{"compound": "GeSb2Te4", "space_group": "R3m", "method": "r2SCAN+rVV10", "average volume per atom [A^3/atom]": 31}
{"compound": "LaSr", "space_group": "P-6m2", "method": "DFT-PBEsol", "average volume per atom [A^3/atom]": 41}
{"compound": "GeMoSi", "space_group": "Cmcm", "method": "DFT-PBE", "average volume per atom [A^3/atom]": 14}
{"compound": "Ge4TiV", "space_group": "F222", "method": "DFT-PBEsol", "average volume per atom [A^3/atom]": 15}
{"compound": "Ti4Ru2C3N3", "space_group": "Pm", "method": "PET-MAD-S 1.6 (machine-learned potential)", "average volume per atom [A^3/atom]": 10}
{"compound": "LiAg3Pd2H4", "space_group": "Amm2", "method": "DFT-r2SCAN", "average volume per atom [A^3/atom]": 11}
{"compound": "CuCrS2", "space_group": "R3m", "measured": "volume 16.35 Å³/atom (300 K, diffraction)", "method": "DFT-PBEsol", "average volume per atom [A^3/atom]": 16}
{"compound": "GeHfN4O2Si2", "space_group": "P1", "method": "DFT-PBE", "average volume per atom [A^3/atom]": 14}
{"compound": "β-NNb2", "space_group": "P-31m", "method": "DFT-PBEsol", "average volume per atom [A^3/atom]": 13}
{"compound": "ZrIrNi2Si4", "space_group": "Pm", "method": "DFT-PBEsol", "average volume per atom [A^3/atom]": 14}
{"compound": "O6SnSr2Zr", "space_group": "I4/m", "method": "rigid-ion Morse (force field)", "average volume per atom [A^3/atom]": 14}
{"compound": "LaYCl6", "space_group": "P-6", "method": "DFT-PBE", "average volume per atom [A^3/atom]": 26}